Computed values

Task: estimate the MS2 result for chalcopyrite CuGaS2.
Answer: bulk modulus 84 GPa
Experimentally, it has a bulk modulus of 96 GPa (chalcopyrite).

Task: estimate the r²SCAN0, Reuss's bound, as under hydrostatic pressure result for crednerite CuMnO2.
Answer: bulk modulus 120 GPa
Experimentally, CuMnO2 (C2/m) has a bulk modulus of 116 GPa (monoclinic distorted delafossite, powder, synchrotron XRD in diamond anvil cell).

Task: estimate the revPBE result for W5B21 (space group P63/m).
Answer: bulk modulus 276 GPa

Q: What does HSE06 give for orthorhombic Mn2SiO4 (space group #62)?
A: The bulk modulus is 126 GPa.
When Mn2SiO4 (Pnma) is measured, the bulk modulus is 128 GPa (olivine, single crystal, 298 K, adiabatic).

Q: What does optB88-vdW give for rhombohedral bismuth manganese telluride (Bi2MnTe4) (space group #166)?
A: The bulk modulus is 32 GPa.

Q: What does r²SCAN+rVV10 give for hexagonal barium vanadium oxide (BaV6O11) (space group #194)?
A: The bulk modulus is 208 GPa.

Q: What does revTPSS give for fluorite UO2?
A: The bulk modulus is 206 GPa.
When UO2 (Fm-3m) is measured, the bulk modulus is 212 GPa (cubic, polycrystal, 293 K).

Q: What does revPBE+D3, Reuss's bound, as under hydrostatic pressure give for hexagonal La2O3 (space group #164)?
A: The bulk modulus is 111 GPa.
Measurements on La2O3 (P-3m1) find a bulk modulus of 113 GPa (powder, high-pressure equation of state).

Task: estimate the vdW-DF3-opt2 result for hexagonal Bi2Ge3O9 (space group #176).
Answer: bulk modulus 52 GPa

Task: estimate the AM05 result for tetragonal cerium copper silicide (CeCu2Si2) (space group #139).
Answer: bulk modulus 129 GPa
In experiments on it, the bulk modulus is 112 GPa (powder, synchrotron X-ray equation of state in a diamond-anvil cell).

Task: estimate the vdW-DF-cx result for B1 YbTe.
Answer: bulk modulus 46 GPa
Measurements on YbTe (Fm-3m) find a bulk modulus of 46 GPa (298 K).

Task: estimate the revPBE result for zincblende BAs.
Answer: bulk modulus 126 GPa
When BAs (F-43m) is measured, the bulk modulus is 148 GPa (cubic).

Task: estimate the PBE0 result for KF (space group Fm-3m).
Answer: bulk modulus 32 GPa
When it is measured, the bulk modulus is 31.9 GPa (cubic, single crystal, 298 K, derived from single-crystal elastic constants).

Q: What does PBEsol give for A15 V3Si (space group Pm-3n)?
A: The bulk modulus is 212 GPa.
Experiment gives it a bulk modulus of 177 GPa.

Task: estimate the HSE06 result for tetragonal NaBH4 (space group #137).
Answer: bulk modulus 20 GPa
As measured, NaBH4 (P42/nmc) has a bulk modulus of 22.2 GPa (tetragonal).

Q: What does revPBE give for half-Heusler HfCoSb (space group F-43m)?
A: The bulk modulus is 134 GPa.

Q: What does B3LYP give for bütschliite K2Ca(CO3)2?
A: The bulk modulus is 44 GPa.
Measurements on it find a bulk modulus of 48.8 GPa (single crystal, 298 K, single-crystal synchrotron XRD in helium to 6 GPa).

Task: estimate the optB88-vdW result for Th3P4-type La3S4.
Answer: bulk modulus 79 GPa
Experimentally, it has a bulk modulus of 74 GPa.

Task: estimate the rev-vdW-DF2, Reuss's bound, as under hydrostatic pressure result for orthorhombic CuSe3Br (space group #53).
Answer: bulk modulus 16 GPa

Task: estimate the PBE, Reuss's bound, as under hydrostatic pressure result for orthorhombic barium zinc fluoride (BaZnF4) (space group #36).
Answer: bulk modulus 53 GPa

Task: estimate the r²SCAN, Reuss's bound, as under hydrostatic pressure result for α-Bi.
Answer: bulk modulus 24 GPa
Measurements on it find a bulk modulus of 31.5 GPa (298 K, isothermal).

Q: What does PET-OMat, Reuss's bound at 300 K, on a structure that the potential relaxed and DFT didn't give for rhombohedral copper chromium oxide (CuCrO2) (space group #166)?
A: The bulk modulus is 135 GPa.
When it is measured, the bulk modulus is 156.7 GPa (powder, high-pressure X-ray diffraction).

Task: estimate the r²SCAN+U+rVV10, Reuss's bound, as under hydrostatic pressure result for FeOCl (space group Pmmn).
Answer: bulk modulus 31 GPa
Experiment gives FeOCl (Pmmn) a bulk modulus of 45 GPa (FeOCl type, 6 K, XRD equation of state).

Task: estimate the vdW-DF2 result for α-MoSi2.
Answer: bulk modulus 161 GPa
In experiments on MoSi2 (I4/mmm), the bulk modulus is 210 GPa.